{"compound": "Zr3Si5C8", "space_group": "P3m1", "method": "r2SCAN meta-GGA", "volume [Å³/atom]": 13}
{"compound": "Mg7S5Se2", "space_group": "R-3m, #166", "system": "(0001)-plane biaxial strain: -0.8%", "method": "MACE-MPA-0 (machine-learned potential)", "volume [Å³/atom]": 18}
{"compound": "C4Ge2Pb3Sn3", "space_group": "P3m1, #156", "system": "at 1 gigapascals", "method": "CHGNet 0.3.0 (machine-learned potential)", "volume [Å³/atom]": 21}
{"compound": "Mg3MoN4", "space_group": "Pmn21, #31", "method": "r2SCAN meta-GGA", "volume [Å³/atom]": 13}
{"compound": "Al5CoPdSr", "space_group": "Imm2, #44", "method": "r²SCAN+rVV10", "volume [Å³/atom]": 18}
{"compound": "Cr3Ge", "space_group": "Pm-3n", "system": "+0.5% uniaxial strain along [111]", "method": "MACE-MPA-0 (machine-learned potential)", "volume [Å³/atom]": 12}
{"compound": "Ag2MgS4Sn", "space_group": "P-42m, #111", "method": "PET-OMAD-S (machine-learned potential)", "volume [Å³/atom]": 23}
{"compound": "Ge6Si3C", "space_group": "R3m", "system": "+1.2% biaxial strain in the (0001) plane", "method": "r2SCAN meta-GGA", "volume [Å³/atom]": 20}
{"compound": "AgBiTe", "space_group": "C2/c, #15", "method": "DFT (PBEsol)", "volume [Å³/atom]": 28}
{"compound": "SiTi", "space_group": "P213, #198", "method": "MACE-MPA-0 (machine-learned potential)", "volume [Å³/atom]": 15}
{"compound": "Fe3Ni", "space_group": "P4/mmm, #123", "method": "vdW-DF-cx", "volume [Å³/atom]": 11}
{"compound": "Ag2V", "space_group": "C2/m, #12", "method": "r2SCAN meta-GGA", "volume [Å³/atom]": 16}
{"compound": "C4H10Cl2N6O4Zn", "space_group": "P21/c", "system": "at 4 GPa", "method": "BEEF-vdW", "volume [Å³/atom]": 10, "measured": "C4H10Cl2N6O4Zn (P21/c) at ambient pressure: volume = 10.23 Å³/atom (diffraction)"}
{"compound": "AgCa4Pt", "space_group": "C2/c, #15", "system": "(001)-plane biaxial strain: +2.4%", "method": "r2SCAN meta-GGA", "volume [Å³/atom]": 31}
{"compound": "O4WY", "space_group": "I41/a, #88", "method": "DFT (PBEsol)", "volume [Å³/atom]": 12}
{"compound": "AlBiMg2O6", "space_group": "R3, #146", "method": "AM05", "volume [Å³/atom]": 11}
{"compound": "Al4As3Sb", "space_group": "I212121, #24", "method": "MACE-MPA-0+D3(BJ) (machine-learned potential)", "volume [Å³/atom]": 24}
{"compound": "TaTiW4", "space_group": "C2/m, #12", "system": "uniaxial strain ∥ [010]: +1.6%", "method": "EAM (force field)", "volume [Å³/atom]": 16}
{"compound": "Pt4S3Se7Sn", "space_group": "P3m1, #156", "system": "(0001)-plane biaxial strain: -0.75%", "method": "HSE06+D3", "volume [Å³/atom]": 21}
{"compound": "AlH6LiRb2", "space_group": "Fm-3m, #225", "method": "DFT (PBEsol)", "volume [Å³/atom]": 13}
{"compound": "KNaNb2Se6", "space_group": "Cmm2, #35", "method": "DFT (PBEsol)", "volume [Å³/atom]": 25}
{"compound": "AsCuOPd", "space_group": "P4/nmm, #129", "system": "(001)-plane biaxial strain: +0.75%", "method": "SevenNet-l3i5 (machine-learned potential)", "volume [Å³/atom]": 17}
{"compound": "C4H12P10S8", "space_group": "P-1", "system": "at 1 GPa", "method": "r²SCAN+D3(BJ)", "volume [Å³/atom]": 15}
{"compound": "MnMo3V4", "space_group": "P4/mmm, #123", "system": "P4/mmm site ordering, fraction of unlike pairs = 33%", "method": "PET-OMat-S (machine-learned potential)", "volume [Å³/atom]": 14}